Calculated properties

Mg4La6GaSn [Cmmm], 1 + 1 superlattice by r²SCAN -> calculated energy gap 0.00 eV
HgAsP [Pbcm, No. 57], 2 + 2 superlattice by HSE03 -> calculated energy gap 0.00 eV
Zr-Ti-Al compound ZrTiAl6 [P4/nmm, No. 129], 2 + 2 superlattice by WC -> calculated energy gap 0.00 eV
Ga2PSb [C2/m, No. 12] by r2SCAN-L -> calculated energy gap 0.00 eV
Ta-Mo-W compound Ta2Mo3W3 [Pmmm, No. 47], 1 + 1 superlattice by OFR2 -> calculated energy gap 0.00 eV
GaAlSeS, sheet, two layers, turned 180°, Se over S by HISS -> calculated energy gap 2.50 eV
lanthanum iodide [P6_3/m, No. 176] by r²SCAN -> calculated energy gap 2.59 eV; vs expt.: LaI3 (Cmcm): band gap 3.3 eV
Hg2OTe [I-42d, No. 122] by r²SCAN -> calculated energy gap 0.00 eV
Zr-Cu compound ZrCu [Cmmm, No. 65] by DFT-LDA -> calculated energy gap 0.00 eV
Zn-Pd compound ZnPd3 [P6_3/mmc, No. 194] by AM05 -> calculated energy gap 0.00 eV
Ta-Ni-Rh compound Ta2NiRh [Pmm2, No. 25], 1 + 1 superlattice by HSE -> calculated energy gap 0.00 eV
V2Ru2CoNiPt2 [Pmmm, No. 47], 2 + 2 superlattice by r²SCAN -> calculated energy gap 0.00 eV
francium cesium platinum hydride (FrCsPtH2) [I4mm, No. 107], 1 + 1 superlattice by GGA-PBEsol -> calculated energy gap 1.34 eV
lanthanum scandium arsenide (LaSc3As4) [Cmmm, No. 65] by GGA-PBEsol -> calculated energy gap 0.00 eV
CoSe, sheet, two layers, parallel, Se over Se by optB86b-vdW -> calculated energy gap 0.00 eV
Nb-Pd compound NbPd4 [I4/m, No. 87] by r²SCAN -> calculated energy gap 0.00 eV
Y-Cu-In compound YCu4In [F-43m, No. 216] by SCAN -> calculated energy gap 0.00 eV
W-Ir-Pt compound W2IrPt [Pmm2, No. 25], 1 + 1 superlattice by DFT-LDA -> calculated energy gap 0.00 eV
Fe3CuSb4Te4 [Pm, No. 6] by HSE (remark: not the ground state) -> calculated energy gap 0.00 eV
calcium cadmium zinc selenide (Ca2CdZnSe4) [Pmm2, No. 25] by GGA-PBEsol -> calculated energy gap 1.47 eV
Cu4TiGeSe6 [Cm] by HSE -> calculated energy gap 0.68 eV
copper aluminum gallium sulfide (Cu2AlGaS4) [P222_1, No. 17], 2 + 2 superlattice by HSE -> calculated energy gap 2.61 eV
Au-In compound AuIn [Pnma, No. 62] by HSE12s+SOC -> calculated energy gap 0.00 eV; vs expt.: AuIn (phase not stated): band gap 0 eV (a metal, no gap)
zirconium tungsten selenide (ZrWSe4) [Cm, No. 8] by DFT-LDA -> calculated energy gap 0.00 eV